Simulation summary

According to DFT (LDA), AlScIn2N4 (R-3m) has a computed minimum direct band gap of 2.032 eV.
According to DFT-HSE06, wurtzite CdSe has a computed minimum direct band gap of 1.309 eV. In the lab, it shows a band gap of 1.74 eV (α, 298 K).
According to DFT-PBEsol, ZnSiN2 (P3m1) (at 1.5 GPa) has a computed minimum direct band gap of 0.757 eV.
At the HSE06@PBE level, AgAlO₂ (P6₃/mmc) shows a computed minimum direct band gap of 4.239 eV.
At the GW (G₀W₀@PBE) level, rutile SnO₂ ((001)-plane biaxial strain: +4.5%) shows a computed minimum direct band gap of 1.808 eV. Experimentally, SnO2 (P42/mnm) has a band gap of 3.5 eV (n-type electrode).
At the HSE06@PBE level, BN (F-43m) (-3% biaxial strain in the (110) plane, other dimensions held) shows a computed minimum direct band gap of 10.47 eV. In the lab, BN (hexagonal (layered), P63/mmc) shows a smallest direct gap of 6.42 eV (film, 300 K, photocurrent excitation spectroscopy).
At the DFT-r2SCAN level, In₂AlSb₃ (P3m1) shows a computed minimum direct band gap of 0.540 eV.
At the optB86b-vdW level, B₃As₂Bi (P3m1) shows a computed minimum direct band gap of 0.669 eV.
At the DFT-HSE06 level, antifluorite Mg₂Si shows a computed minimum direct band gap of 2.581 eV. Experimentally, it has a smallest direct gap of 2.17 eV (roughly, at 77 K, by reflectivity).
According to GW (G₀W₀@PBE), rock-salt BaS (Fm-3m) (at 6 GPa) has a computed minimum direct band gap of 3.158 eV. In the lab, BaS (NaCl structure, Fm-3m) at ambient pressure shows a smallest direct gap of 3.94 eV (2 K, at X).
At the HSE06@PBE level, Al₃PSb₂ (I4̄m2) shows a computed minimum direct band gap of 1.464 eV.
At the LAK level, TiPtSi (F4̄3m) shows a computed minimum direct band gap of 2.120 eV.